First-principles data

* ordered WTe$_{0.75}$Se$_{1.25}$, 2D form: DFT-PBE (remark: doubtful) conduction band minimum below the vacuum level 3.31 eV
* GaAlPAs (space group P3m1), (11-20) surface, 9.8 Å film: DFT (LDA) computed energy band gap 1.37 eV
* LaAu3 (space group P63/mmc), (0001) surface, 9.4 Å film: DFT-PBEsol average nearest-neighbor distance ⟨d$_{NN}$⟩ 2.941 Å, distance between the top and bottom atomic planes of the slab 7.001 Å, shortest interatomic distance 2.895 Å
* ordered BeTe$_{0.25}$Se$_{0.75}$ (space group P$\bar{4}$3m), neutral beryllium self-interstitial (Be$_{i}$), 32-atom cell, from the pure elements: PET-OMat-S (machine-learned potential) ΔE$_{f}$ 3.84 eV
* LaIrGe$_{3}$ (space group I4mm): MS2 DOS within ~0.4 eV of E$_{F}$ 0.306 states/eV per atom
* alpha-ZrSi (space group Pnma): optB88-vdW V/N 17.8 A^3/atom [experimental value: volume 17.41 Å³/atom (diffraction)]
* ordered In$_{0.6}$Ga$_{0.4}$As(010) surface (space group Cm), 6.4 Å film: DFT-PBE conduction band minimum below the vacuum level 4.47 eV
* Sr$_{2}$TiSnO$_{6}$ (space group I4/m), neutral strontium monovacancy (V$_{Sr}$), 30-atom cell, from the pure elements: MACE-MPA-0 (machine-learned potential) ΔE$_{f}$ 8.36 eV
* GeBi2Se2Te2 (space group R-3m), (10-11) surface, 7.1 Å film: DFT-r2SCAN computed energy band gap 0.00 eV
* molybdenum mononitride (MoN) (space group Amm2), under -3% of biaxial strain in the (10-10) plane: DFT-PBEsol DOS within ~0.4 eV of E$_{F}$ 0.513 states/eV per atom
* HfZr3Se8 (space group P-3m1): PET-OMat-S+D3(BJ) (machine-learned potential) Hill-averaged shear modulus G$_{H}$ 29.14 GPa, aggregate Young's modulus Y (VRH) 70.76 GPa, elastic stiffness constant C$_{11}$ 114.4 GPa, elastic stiffness constant C$_{12}$ 24.97 GPa, elastic stiffness constant C$_{13}$ 14.14 GPa, elastic stiffness constant C$_{33}$ 58.25 GPa
* In$_{2}$AlP$_{3}$(11$\bar{2}$0) surface (space group P3m1), 4.1 Å film: PBEsol+D3 conduction band minimum below the vacuum level 3.59 eV